Computed values

When FeV2O4 (Fd-3m) is measured, the ordered moment is 0.85 μB (spinel, for V). When spinel FeV₂O₄ is calculated with r2SCAN0, the spin moment of Fe is 3.37 μB and the spin moment of V is 1.55 μB.